According to DFT (PBEsol), KTlHfF₆ [P312, #149] has a compression modulus of 18 GPa. According to PET-MAD-S 1.6 (machine-learned potential), InAl₆P₆As [R3m, #160] has a compression modulus of 75 GPa. At the DFT-LDA level, HfRhBi [F-43m] shows a compression modulus of 150 GPa. At the DFT (PBEsol) level, Ba₂AuAs [R3m, #160] shows a compression modulus of 28 GPa. At the DFT (PBEsol) level, Ba₃Zr₂PbO₉ [P3̄m1, #164] shows a compression modulus of 149 GPa. At the MACE-MPA-0 (machine-learned potential) level, NaMg₂GaO₄ [I4̄2m, #121] shows a compression modulus of 92 GPa. According to DFT (PBEsol), Li₂KInCl₆ [R3̄, #148] has a compression modulus of 16 GPa. Experiment gives TaN (P-6m2) a bulk modulus of 369 GPa (powder, synchrotron XRD in a diamond anvil cell to 41 GPa). At the r2SCAN meta-GGA level, WC-type TaN shows a compression modulus of 361 GPa.